DFT results

compound	space group	system	expt.	method	remark	result
LiNbO3	C2/m	-	-	RPBE	doubtful: it includes the strain energy of another functional's geometry	energy relative to the R-3c structure -4.22 meV/atom
ZrNb3WC5	R3m	-	-	PET-MAD-S 1.6 (machine-learned potential)	-	shear modulus (Hill average) 158.4 GPa; Young's modulus (Hill average) 399.9 GPa; elastic constant C11 486.0 GPa; elastic constant C12 176.2 GPa; elastic constant C13 189.7 GPa; elastic constant C33 439.1 GPa
MnNiP	P-62m	-	-	GGA-PBE	-	volume 11.4 Å³/atom
MgFeF4	Cmmm	-0.75% uniaxial strain along [001]	-	GGA-PBEsol	without LO-TO splitting	highest zone-center phonon 511 cm-1
TaS4	P4/mcc	-	-	GGA-PBEsol	-	density of states within about 0.2 eV of the Fermi level 0.221 states/eV per atom; shear modulus (Hill average) 56.01 GPa; Young's modulus (Hill average) 134.7 GPa; elastic constant C11 176.5 GPa; elastic constant C12 35.37 GPa; elastic constant C13 18.68 GPa
rutile WO2	P42/mnm	+1.2% biaxial strain in the (001) plane	unstrained WO2 (P21/c): volume = 11.09 Å³/atom (diffraction)	GGA-PBEsol	-	volume 11.2 Å³/atom
NaBiTi2O6	P4mm	(001) biaxial strain, ε = +0.5%	-	LDA	-	energy relative to the unstrained cell 0.353 meV/atom; mean in-plane stress, positive in tension 1.029 GPa
Ba2HgB2O6	R-3m	-	-	mBJ	-	electron effective mass 0.54 m_e
Sn5STe4	I4/mmm	+1.5% [001] uniaxial strain	-	PET-OMAD-S (machine-learned potential)	-	volume 30.0 Å³/atom
Li2TaNbO6	R3	(0001) biaxial strain, ε = +2.4%	-	GGA-PBE	-	volume 12.0 Å³/atom
BiSb3SeTe5	R3m	-	-	PBE+D3(BJ)	-	formation energy -0.17 eV/atom
C14 HfFe2	P63/mmc	at 15 GPa	-	GGA-PBE	-	density of states within about 0.4 eV of the Fermi level 0.987 states/eV per atom; spin polarisation near the Fermi level -8.73 %; largest spin moment on one atom 1.533 μB
Ba2SrSeO6	R-3	using the Ba2SrTeO6 cell parameters	-	HSE06@PBE	-	calculated band gap 3.90 eV
rock salt ZrN	-	-	shear modulus = 160 GPa, Young's modulus = 500 GPa (cubic), C12 = 88 GPa (rock salt), C44 = 138 GPa (rock salt)	GGA-PBE	-	density of states within about 0.2 eV of the Fermi level 0.342 states/eV per atom; mean Fermi velocity 9.986 10⁵ m/s; shear modulus (Hill average) 148.5 GPa; Young's modulus (Hill average) 371.9 GPa; elastic constant C12 108.6 GPa; elastic constant C44 116.4 GPa
Al2GaNP2	P3m1	-	-	GGA-PBE	without LO-TO splitting	highest zone-center phonon 668 cm-1
ilmenite-type MgGeO3	R-3	-	MgGeO3 (phase not stated): formation enthalpy = -1208.3 kJ/mol (298 K)	rev-vdW-DF2	doubtful: it includes the strain energy of another functional's geometry	formation energy -2.33 eV/atom